Formula & Symmetry & Case & Functional & Remark & Result & observed \\
\hline
Pb$_{3}$SSe$_{2}$ & C2/m, monoclinic & - & r2SCAN & - & atomic volume 28.5 A^3/atom & - \\
ScHfZr$_{2}$ (001) & Pnma, orthorhombic & 6.4 Å slab & v2-sregTM & - & DOS near E$_{F}$ (about ±0.2 eV) 1.092 states/eV per atom & - \\
Hf$_{4}$Co$_{7}$Ge$_{6}$ & Im$\bar{3}$m, cubic & W$_{\mathrm{Co}}$ (6-fold site), sublattice concentration 1/14 & HSE06 & - & energy of substitution -0.25 eV & - \\
Sr$_{2}$Sn & - & (001) film, roughly 10 angstroms thick & PBEsol & - & ionization potential (IP) 2.63 eV & - \\
MgPb$_{2}$SnSe$_{4}$ (010) & C2/m, monoclinic & 10.4 Å slab & r²SCAN+rVV10 & - & ionization potential (IP) 4.49 eV & - \\
Pt7Ni5 & P2/m & neutral Pt vacancy (next to 5 Ni and 7 Pt), 24-atom cell & r2SCAN & - & DOS near E$_{F}$ (about ±0.4 eV) 0.970 states/eV per atom; spin polarisation in the vicinity of the Fermi level -49.88 %; total magnetic moment per cell 13.75 μ_B; largest single-site spin moment (m$_{max}$) 1.053 μ_B & - \\
BaCoNiP$_{2}$ & I$\bar{4}$m2, tetragonal & - & PBEsol & - & lowest ω$_{opt}$(Γ) (< 0 if imaginary) 100.7 cm^-1 & - \\
MnFeSi2 & Fm-3m & - & LDA & - & DOS near E$_{F}$ (about ±0.4 eV) 0.746 states/eV per atom & - \\
Cu$_{3}$SbTe$_{4}$ & I$\bar{4}$2m, tetragonal & Zn$_{\mathrm{Cu}}$ (site 2 of 2), sublattice concentration 1/12 & HSE06 & doubtful: it includes the strain energy of another functional's geometry & energy of substitution -0.41 eV & - \\
Rb$_{4}$ZnCdPbSn & Cm, monoclinic & - & LDA & doubtful: the gap is so narrow that the bands may be inverted & direction-averaged hole mass m$_{h}$ (harmonic mean) 0.801 mₑ & - \\
MgZn3Te4 & - & (11-20) film, about 11 Å thick & HSE06 & - & calculated band gap 2.98 eV & - \\
CuSiO$_{3}$ (copper metasilicate) & Pmma, orthorhombic & - & HSE06 & not the ground state; doubtful & calculated largest spacing between adjacent energy levels near the Fermi level 3.804 eV & CuSiO3 (dehydrated dioptase, R-3): band gap = 3.52 eV (powder, 300 K, UV-VIS reflectance) \\
FeCo8 & I4/mmm & (100) surface, 14.8 Å film & optPBE-vdW & - & DOS near E$_{F}$ (about ±0.2 eV) 1.114 states/eV per atom; spin polarisation in the vicinity of the Fermi level -69.40 %; largest single-site spin moment (m$_{max}$) 2.505 μ_B & - \\
K$_{2}$SrZn$_{2}$S$_{4}$ (010) & C2/m, monoclinic & 4.0 Å slab & HSE06 & - & calculated lowest direct band-gap energy E$_{dir}$ 3.431 eV & - \\
CaMg6ZnO8 & P4/mmm & neutral Mg vacancy (site 1 of 3), 32-atom cell, from the pure elements & SCAN & doubtful: it includes the strain energy of another functional's geometry & defect formation energy 9.20 eV & - \\
NiAs-type titanium monoselenide & P6$_{3}$/mmc, hexagonal & Hf$_{\mathrm{Ti}}$, sublattice concentration 1/18 & r2SCAN & - & energy of substitution 0.19 eV & - \\